Computed values

LuAg3Br6 (space group #10) by r2SCAN+rVV10 → ΔH_f -1.1 eV per atom
Co2GeO4 (space group #122) by HSE06 → computed energy gap 3.1 eV; vs experiment: Co2GeO4 (Fd-3m): band gap = 3.16 eV (diffuse reflectance)
NiFe2O4 (space group #51) by r2SCAN+U → computed energy gap 1.6 eV
Mg2TaO4 (space group #141) by r2SCAN → computed energy gap 1.1 eV
(01-11)-oriented Nb6Mn6ZnGaSi4 surface (space group #143) by r2SCAN → surface energy σ 2.2 J/m²
Ru2CuSn (space group #143) by r2SCAN → crystal density 10.68 g cm⁻³, energy relative to competing phases 87 meV/atom, N(E_F) 0.45 per eV per atom
V2CoRuAs2 (space group #11) by r2SCAN → computed energy gap 0.1 eV
MgSiO3 (space group P-1) by r2SCAN → mean atomic volume 10 Å^3/atom; vs experiment: MgSiO3 (Pbca): volume = 10.39 Å³/atom (diffraction)
Cu2Se3 (space group R-3m) by r2SCAN+rVV10 → crystal density 6.03 g cm⁻³, energy relative to competing phases 24 meV/atom, cohesive energy E_c 3.41 eV per atom, N(E_F) 0.48 per eV per atom
In2Ge3N4 (space group #11) by r2SCAN → ΔH_f -0.1 eV per atom
MgSi2Se5 (space group #12) by r2SCAN+rVV10 → ΔH_f -0.7 eV per atom
FeS (space group #36) by r2SCAN+rVV10 → net magnetic moment μ 0.0 μB/atom
MoB2O6 (space group #31) by HSE06 → computed lowest direct bandgap 4.37 eV
V2Te3 (space group C2/m) by r2SCAN+rVV10 → crystal density 6.59 g cm⁻³, energy relative to competing phases 22 meV/atom, cohesive energy E_c 4.04 eV per atom, N(E_F) 0.23 per eV per atom
La2PdAs2 (space group #194) by r2SCAN → incompressibility 86 GPa
RbK3Si4 (space group P-43n), (100) surface by r2SCAN → surface energy σ 0.3 J/m²
Au2CSe (space group P1) by r2SCAN+rVV10 → crystal density 11.03 g cm⁻³, energy relative to competing phases 55 meV/atom, cohesive energy E_c 4.50 eV per atom, N(E_F) 0.19 per eV per atom
NiPtGeO5 (space group #14) by r2SCAN+U → mean atomic volume 10 Å^3/atom
Zr3Ni4Bi4 (space group #215) by HSE06 → computed energy gap 0.6 eV
Lu2RuB6 (space group #55) by PBEsol+DMFT at 600 K with a fixed double counting → minimum of the magnetic-ion character at the VBM and at the CBM (DMFT, 0 if gapless or if the gap is set by a wide band) 0.00 %
CaGaSb2 (space group #12) by r2SCAN → crystal density 4.95 g cm⁻³, energy relative to competing phases 46 meV/atom, cohesive energy E_c 3.13 eV per atom, N(E_F) 0.03 per eV per atom
β′-As2Te3 by r2SCAN+D4 → mean atomic volume 29 Å^3/atom; vs experiment: As2Te3 (C2/m): volume = 28.47 Å³/atom (diffraction)
LiBa3Ni2N3 (space group #66) by r2SCAN → ΔH_f -0.5 eV per atom
Pd9Pb (space group #65) by r2SCAN → crystal density 12.33 g cm⁻³, energy relative to competing phases 18 meV/atom, cohesive energy E_c 4.08 eV per atom, N(E_F) 1.09 per eV per atom